Simulation summary

Task: estimate the r2SCAN+U result for CsCr2F6 (C2/m) (remark: the magnetic order is undecided).
Answer: maximum local magnetic moment 3.10 Bohr magnetons, magnetization 0.56 T and energy by which FM order is favored over the best competing order 1 meV per magnetic atom

Q: What does r2SCAN meta-GGA give for BaRuTeO6 (P312) (remark: the magnetic order is undecided)?
A: The maximum local magnetic moment is 1.16 Bohr magnetons, the magnetization is 0.00 T and the energy by which FM order is favored over the best competing order is -1 meV per magnetic atom.

Task: estimate the r2SCAN meta-GGA result for AgPdF4 (P2_1/c).
Answer: maximum local magnetic moment 0.60 Bohr magnetons, magnetization 0.00 T and energy by which FM order is favored over the best competing order -9 meV per magnetic atom

Q: What does r2SCAN meta-GGA give for Eu2ZnH4I2 (C2) (remark: the magnetic order is undecided)?
A: The maximum local magnetic moment is 6.72 Bohr magnetons, the magnetization is 0.84 T and the energy by which FM order is favored over the best competing order is 0.0 meV per magnetic atom.

Q: What does r2SCAN meta-GGA give for USeS (Pnma) (remark: the magnetic order is undecided)?
A: The maximum local magnetic moment is 1.93 Bohr magnetons, the magnetization is 0.35 T, the magnitude of the spin polarisation P at the Fermi energy is 97 % and the energy by which FM order is favored over the best competing order is 3 meV per magnetic atom.
As measured, it has a saturation moment per atom of 0.333 μB (PbCl2 type).

Q: What does r2SCAN+rVV10 give for cubic cesium sodium iron chloride?
A: The maximum local magnetic moment is 4.00 Bohr magnetons, the magnetization is 0.00 T and the energy by which FM order is favored over the best competing order is -7 meV per magnetic atom.
In the lab, Cs2NaFeCl6 (Fm-3m) shows an ordered moment of 3.4 μB (for Fe, 1.5 K, neutron powder diffraction).

Q: What does HSE06 hybrid DFT give for AgMnF3 (I4/mcm)?
A: The maximum local magnetic moment is 4.23 Bohr magnetons, the magnetization is 0.00 T and the energy by which FM order is favored over the best competing order is -28 meV per magnetic atom.

Task: estimate the r2SCAN meta-GGA result for NaMn2F5 (P-1).
Answer: maximum local magnetic moment 4.21 Bohr magnetons, magnetization 0.57 T and energy by which FM order is favored over the best competing order -20 meV per magnetic atom

Task: estimate the r2SCAN meta-GGA result for KFeSe2 (C2/c).
Answer: maximum local magnetic moment 3.33 Bohr magnetons and magnetization 0.00 T
Experimentally, it has an ordered moment of 3 μB (for Fe, moment perpendicular to chain).

Task: estimate the r2SCAN meta-GGA result for U3B2C (P3m1).
Answer: maximum local magnetic moment 1.28 Bohr magnetons, magnetization 0.00 T, magnitude of the spin polarisation P at the Fermi energy 0.0 % and energy by which FM order is favored over the best competing order -12 meV per magnetic atom

Q: What does r2SCAN+rVV10 give for cesium hexachlororhenate(IV) (Fm-3m)?
A: The maximum local magnetic moment is 1.83 Bohr magnetons, the magnetization is 0.00 T and the energy by which FM order is favored over the best competing order is -8 meV per magnetic atom.

Q: What does r2SCAN+U+rVV10 give for beta-ferrous sulphate?
A: The maximum local magnetic moment is 3.44 Bohr magnetons, the magnetization is 0.00 T and the energy by which FM order is favored over the best competing order is -4 meV per magnetic atom.
As measured, FeSO4 (CrVO4 type, Cmcm) has an ordered moment of 4.1 μB (for Fe).

Q: What does r2SCAN+rVV10 give for molybdenum(III) sulfide (P2_1/m)?
A: The maximum local magnetic moment is 0.10 Bohr magnetons, the magnetization is 0.02 T, the magnitude of the spin polarisation P at the Fermi energy is 31 % and the energy by which FM order is favored over the best competing order is 3 meV per magnetic atom.

Q: What does r2SCAN meta-GGA give for La2Mn3O9 (P-3m1)?
A: The maximum local magnetic moment is 2.38 Bohr magnetons, the magnetization is 0.00 T and the energy by which FM order is favored over the best competing order is -107 meV per magnetic atom.

Task: estimate the r2SCAN+U result for NaFe2F6 (Cmmm) (remark: the magnetic order is undecided).
Answer: maximum local magnetic moment 4.08 Bohr magnetons, magnetization 0.10 T and energy by which FM order is favored over the best competing order -41 meV per magnetic atom

Task: estimate the DFT (PBE) result for UMgSn (P4/nmm).
Answer: maximum local magnetic moment 2.75 Bohr magnetons, magnetization 0.56 T, magnitude of the spin polarisation P at the Fermi energy 66 % and energy by which FM order is favored over the best competing order 42 meV per magnetic atom

Task: estimate the r2SCAN meta-GGA result for LuUIr2 (Fm-3m).
Answer: maximum local magnetic moment 2.11 Bohr magnetons, magnetization 0.33 T, magnitude of the spin polarisation P at the Fermi energy 51 % and energy by which FM order is favored over the best competing order 5 meV per magnetic atom

Q: What does DFT (PBE) give for ZrCrP (Pnma)?
A: The maximum local magnetic moment is 1.57 Bohr magnetons, the magnetization is 0.00 T, the magnitude of the spin polarisation P at the Fermi energy is 0.0 % and the energy by which FM order is favored over the best competing order is -49 meV per magnetic atom.

Q: What does r2SCAN meta-GGA give for AgRuF7 (C2)?
A: The maximum local magnetic moment is 1.54 Bohr magnetons, the magnetization is 0.00 T and the energy by which FM order is favored over the best competing order is -3 meV per magnetic atom.

Task: estimate the r2SCAN meta-GGA result for NaPt3O6 (Cmmm).
Answer: maximum local magnetic moment 0.19 Bohr magnetons, magnetization 0.06 T and magnitude of the spin polarisation P at the Fermi energy 51 %

Q: What does r2SCAN meta-GGA give for CeCoCu (Cmcm)?
A: The maximum local magnetic moment is 0.58 Bohr magnetons, the magnetization is 0.02 T and the magnitude of the spin polarisation P at the Fermi energy is 23 %.

Task: estimate the r2SCAN meta-GGA result for LuMnSi (P4/nmm).
Answer: maximum local magnetic moment 3.43 Bohr magnetons, magnetization 0.00 T, magnitude of the spin polarisation P at the Fermi energy 0.0 % and energy by which FM order is favored over the best competing order -110 meV per magnetic atom
Experiment gives LuMnSi (Pnma) an ordered moment of 2.18 μB (for Mn, at 2 K, by neutron diffraction).

Q: What does r2SCAN meta-GGA give for Cs3Pd6S8 (Amm2)?
A: The maximum local magnetic moment is 0.12 Bohr magnetons, the magnetization is 0.02 T, the magnitude of the spin polarisation P at the Fermi energy is 83 % and the energy by which FM order is favored over the best competing order is 6 meV per magnetic atom.

Q: What does r2SCAN+U give for MgMnV4O6 (P3m1)?
A: The maximum local magnetic moment is 4.19 Bohr magnetons, the magnetization is 0.00 T and the energy by which FM order is favored over the best competing order is -239 meV per magnetic atom.

Task: estimate the r2SCAN+rVV10 result for TlAlCrF7 (Cmcm).
Answer: maximum local magnetic moment 2.34 Bohr magnetons, magnetization 0.00 T and energy by which FM order is favored over the best competing order -26.6 meV per magnetic atom

Task: estimate the r2SCAN meta-GGA result for Ce6GdTh (I4mm).
Answer: maximum local magnetic moment 7.40 Bohr magnetons, magnetization 0.37 T and magnitude of the spin polarisation P at the Fermi energy 3 %

Task: estimate the r2SCAN meta-GGA result for KCuMnS2 (I-4m2).
Answer: maximum local magnetic moment 3.95 Bohr magnetons, magnetization 0.00 T and energy by which FM order is favored over the best competing order -163.2 meV per magnetic atom

Q: What does r2SCAN+U give for K2MgCrF6 (P4/mmm)?
A: The maximum local magnetic moment is 3.13 Bohr magnetons, the magnetization is 0.00 T and the energy by which FM order is favored over the best competing order is -8 meV per magnetic atom.

Q: What does r2SCAN meta-GGA give for Mn5FeGa2 (P-4m2)?
A: The maximum local magnetic moment is 3.67 Bohr magnetons, the magnetization is 0.33 T, the magnitude of the spin polarisation P at the Fermi energy is 61 % and the energy by which FM order is favored over the best competing order is -95 meV per magnetic atom.

Q: What does r2SCAN+U+rVV10 give for Na3BiMn2O6 (P-1)?
A: The maximum local magnetic moment is 3.32 Bohr magnetons, the magnetization is 0.00 T and the energy by which FM order is favored over the best competing order is -28 meV per magnetic atom.

Q: What does r2SCAN+U give for AgFe(SO4)2 (C2/m)?
A: The maximum local magnetic moment is 4.03 Bohr magnetons, the magnetization is 0.00 T and the energy by which FM order is favored over the best competing order is -11 meV per magnetic atom.

Q: What does DFT (PBE) give for grattarolaite (Fe3O3(PO4))?
A: The maximum local magnetic moment is 3.46 Bohr magnetons, the magnetization is 0.00 T and the energy by which FM order is favored over the best competing order is -370 meV per magnetic atom.
Experimentally, it has an ordered moment of 4.14 μB (for Fe, at 4.5 K, by neutron diffraction, on a powder).